First-principles data

| compound | symmetry | case | functional | remark | result | expt. |
|---|---|---|---|---|---|---|
| NaLaIn2I6 | R3 | ε = -4.5% along [0001], all other strain components zero | DFT-HSE06 | - | avg. NN distance rNN 3.216 angstrom; minimum first-shell distance around Na 3.167 angstrom; distance from sodium to the furthest atom in its first coordination sphere 3.264 angstrom | - |
| AsPTe3 | C2/m | - | r2SCAN+D4+SOC | doubtful: the gap is so narrow that the bands may be crossed or inverted | computed band-gap energy 0.12 eV | - |
| C7H4Cl2Se | P21/m | - | rVV10 | - | lowest zone-center optical phonon frequency (negative if imaginary) 24.67 cm^-1 | - |
| rhombohedral Se | R-3 | at 4.5 GPa | HSE06+D3 | - | volume 23.0 Å³/atom | Se (R-3) at ambient pressure: volume = 27.51 Å³/atom (diffraction) |
| MgCdHg4Se2Te4 | C2 | - | DFT-PBEsol | doubtful: it relaxed to a cell whose proportions differ from the given one's by over 8% | computed band-gap energy 0.71 eV | - |
| NaBCl4 | Cmcm | - | DFT-r2SCAN | - | volume 23.7 Å³/atom | - |
| Hg6TeS3Se2 | - | isolated sheet, biaxially strained in plane by +1.6% | DFT (LDA) | - | harmonic average of the effective mass of holes over crystal directions 0.252 m₀ | - |
| AgAl4 | R-3m | ε = -3.6% along [1-100], all other strain components zero | DFT-r2SCAN | - | avg. NN distance rNN 2.778 angstrom; minimum first-shell distance around Ag 2.780 angstrom; distance from silver to the furthest atom in its first coordination sphere 2.864 angstrom | - |
| Co6NiTa2V2 | P3m1 | - | r2SCAN+rVV10 | - | volume 12.2 Å³/atom | - |
| YCo5 | P6/mmm | uniaxial strain ∥ [11-20]: +0.5% | PET-OMat-S (machine-learned potential) | - | volume 13.7 Å³/atom | unstrained YCo5 (P6/mmm): volume = 13.88 Å³/atom (diffraction) |
| Sb2AlP2As | I4/mmm | - | PET-OMAD-S (machine-learned potential) | - | volume 20.4 Å³/atom | - |
| HfTa2VO8 | C222 | at 12 GPa | DFT-HSE06 | - | largest on-site spin moment 2.439 μB | - |
| Mg4Zn2S3Te3 | P3m1 | at 3 GPa | SOGGA | - | effective mass of electrons 0.21 m₀ | - |
| NiAl3 | Pmmm | - | WC | - | average DOS within approximately ±0.2 eV of the Fermi level 0.402 states/eV per atom; mean Fermi velocity ⟨vF⟩ 7.576 10⁵ m/s | - |
| C5H4Br2OS2 | C2/c | at 2 GPa | GW (G₀W₀@PBE) | - | computed lowest direct bandgap 3.915 eV | - |
| rock-salt AlN | - | uniaxial strain ∥ [001]: +0.75% | DFT-HSE06 | - | computed lowest direct bandgap 7.256 eV; harmonic average of the effective mass of holes over crystal directions 0.623 m₀; elastic strain energy 0.520 meV per atom; uniaxial stress (+ tensile, − compressive) 2.693 GPa | AlN (F-43m): smallest direct gap = 5.93 eV (film, spectroscopic ellipsometry) |
| Rh3Cu2Ag2 | I4/mmm | - | PET-OMat-S (machine-learned potential) | - | energy relative to the ordered Cmcm structure -10.39 meV per atom | - |
| ordered HgSe0.375Te0.625 | P3m1 | - | DFT-r2SCAN | - | ΔEf -0.19 eV per atom | - |
| Ba2MnSe4 | I4/mmm | - | DFT-r2SCAN | not the ground state | ΔEf -1.55 eV per atom | - |
| Lu2InSi2 | Immm | - | SCAN+rVV10 | doubtful: it includes the strain energy of another functional's geometry | ΔEf -0.63 eV per atom | - |
| LiLaPd | P-62m | - | PET-OMat-S (machine-learned potential) | - | incompressibility 48 GPa | - |
| Ba3SrGe2O8 | Amm2 | sheared by +4.5% between the [100] and [010] axes | rigid-ion Morse (force field) | - | elastic strain energy 3.222 meV per atom; shear component of the stress tensor 1.615 GPa | - |
| D019 Fe3Ge | P63/mmc | - | DFT-HSE06 | - | average DOS within approximately ±0.2 eV of the Fermi level 0.320 states/eV per atom; spin polarization around the Fermi energy -39.08 %; largest on-site spin moment 3.095 μB | ordered moment = 2 μB (hexagonal kagome, Mn3Sn type, for Fe) |
| VSi4 | Im-3m | - | DFT-PBEsol | - | lowest zone-center optical phonon frequency (negative if imaginary) 126.1 cm^-1 | - |
| RbVN2 | Fd-3m | - | HSE03 | - | volume 17.3 Å³/atom | - |
| CH3N3O2Se | P-1 | biaxial ε∥ = +1.6%, (010) plane | r2SCAN+D3(BJ) | - | volume 11.8 Å³/atom | - |
| ordered ZnSe0.125Te0.875 | Pmm2 | - | Stillinger-Weber (force field) | - | volume 27.6 Å³/atom | - |
| PbSn2ZnTe4 | P4mm | at 6 GPa | PET-OMAD-S (machine-learned potential) | - | volume 26.7 Å³/atom | - |
| PdPtCu4Zn6 | I4/mmm | - | HISS | - | volume 13.3 Å³/atom | - |
| Fe5Ge | P-3m1 | - | DFT-r2SCAN | - | magnetic moment 2.14 Bohr magnetons per atom | - |
| BaAgGa6 | P4/mmm | - | SOGGA11 | - | volume 22.3 Å³/atom | - |
| LiGe2P3 | Cm | - | DFT-r2SCAN | - | crystal density 3.366 g cm⁻³; avg. NN distance rNN 2.308 angstrom; unit-cell parameter a 6.636 angstrom; lattice parameter b 11.57 angstrom; c lattice constant 6.678 angstrom; lattice parameter β (conventional cell) 109.4 deg | - |